Calculated properties

RuHg2Mg2O6 in #12
functional: hybrid DFT (HSE06)
calculated smallest direct band-gap energy E_g,dir: 2.35 eV

BaSb2Te4 in #43
functional: hybrid DFT (HSE06)
calculated smallest direct band-gap energy E_g,dir: 1.58 eV
calculated band gap in the presence of spin-orbit coupling: 1.21 eV
calculated SOC-corrected minimum direct gap: 1.33 eV

FrPaAs2 in R-3m
functional: hybrid DFT (HSE06)
calculated smallest direct band-gap energy E_g,dir: 1.87 eV
calculated band gap in the presence of spin-orbit coupling: 1.77 eV
calculated SOC-corrected minimum direct gap: 1.85 eV

SrP in #189
functional: r2SCAN+rVV10
calculated smallest direct band-gap energy E_g,dir: 1.40 eV

CrMn2Na3S6 in #12
functional: DFT (r2SCAN)
calculated smallest direct band-gap energy E_g,dir: 0.41 eV

AlAuBr3Cl in #1
functional: hybrid DFT (HSE06)
calculated smallest direct band-gap energy E_g,dir: 4.40 eV
calculated band gap in the presence of spin-orbit coupling: 3.42 eV
calculated SOC-corrected minimum direct gap: 4.24 eV

MnAgTlCl4 in #11
functional: hybrid DFT (HSE06)
calculated smallest direct band-gap energy E_g,dir: 4.45 eV
calculated band gap in the presence of spin-orbit coupling: 4.15 eV

C6H11BrN2O in #2
functional: hybrid DFT (HSE06)
calculated smallest direct band-gap energy E_g,dir: 3.93 eV
calculated band gap in the presence of spin-orbit coupling: 3.85 eV

AmCu3SrBaO6 in #99
functional: hybrid DFT (HSE06)
calculated smallest direct band-gap energy E_g,dir: 2.05 eV

ZrTb2K2Se6 in #12
functional: hybrid DFT (HSE06)
remark: 4f levels left out
calculated smallest direct band-gap energy E_g,dir: 2.67 eV

CsAgPuCl6 in P-31c
functional: r2SCAN+rVV10
calculated smallest direct band-gap energy E_g,dir: 0.64 eV
calculated band gap in the presence of spin-orbit coupling: 0.78 eV

GaGe3Cl7 in #12
functional: hybrid DFT (HSE06)
calculated smallest direct band-gap energy E_g,dir: 3.23 eV
calculated band gap in the presence of spin-orbit coupling: 3.01 eV

PuNiBiO6 in #163
functional: hybrid DFT (HSE06)
calculated smallest direct band-gap energy E_g,dir: 2.06 eV

SrAlO4B in #56
functional: hybrid DFT (HSE06)
calculated smallest direct band-gap energy E_g,dir: 6.06 eV
calculated band gap in the presence of spin-orbit coupling: 6.04 eV

IrSc2BiO8 in #65
functional: DFT (r2SCAN)
calculated smallest direct band-gap energy E_g,dir: 0.88 eV
calculated band gap in the presence of spin-orbit coupling: 0.81 eV

CsAgHgSe2 in Cmme
functional: hybrid DFT (HSE06)
calculated smallest direct band-gap energy E_g,dir: 2.39 eV
calculated band gap in the presence of spin-orbit coupling: 1.88 eV
calculated SOC-corrected minimum direct gap: 2.30 eV

TiTeSe4 in #12
functional: hybrid DFT (HSE06)
calculated smallest direct band-gap energy E_g,dir: 0.65 eV
calculated band gap in the presence of spin-orbit coupling: 0.44 eV
calculated SOC-corrected minimum direct gap: 0.57 eV

Ag3Br2Cl3 in Cm
functional: hybrid DFT (HSE06)
calculated smallest direct band-gap energy E_g,dir: 0.44 eV
calculated band gap in the presence of spin-orbit coupling: 0.34 eV
calculated SOC-corrected minimum direct gap: 0.42 eV

ScNiBi2O6 in #7
functional: r2SCAN+U
calculated smallest direct band-gap energy E_g,dir: 0.39 eV
calculated band gap in the presence of spin-orbit coupling: 0.38 eV

Zn2CoAsO6 in C2/c
functional: hybrid DFT (HSE06)
calculated smallest direct band-gap energy E_g,dir: 4.36 eV
calculated band gap in the presence of spin-orbit coupling: 4.24 eV

Bi2CaBa2 in #164
functional: hybrid DFT (HSE06)
calculated smallest direct band-gap energy E_g,dir: 0.44 eV
calculated band gap in the presence of spin-orbit coupling: 0.27 eV
calculated SOC-corrected minimum direct gap: 0.27 eV

Mo4PuNa4O16 in #88
functional: hybrid DFT (HSE06)
calculated smallest direct band-gap energy E_g,dir: 3.46 eV

ordered Zr0.5Ti0.5O2 in #109
functional: hybrid DFT (HSE06)
calculated smallest direct band-gap energy E_g,dir: 4.10 eV
calculated band gap in the presence of spin-orbit coupling: 3.90 eV
expt.: Zr0.5Ti0.5O2 (alloy, Pbcn): band gap = 3.65 eV (diffuse reflectance at room temperature)

Ca(O2)Br in C2/m
functional: hybrid DFT (HSE06)
calculated smallest direct band-gap energy E_g,dir: 1.97 eV
calculated band gap in the presence of spin-orbit coupling: 1.91 eV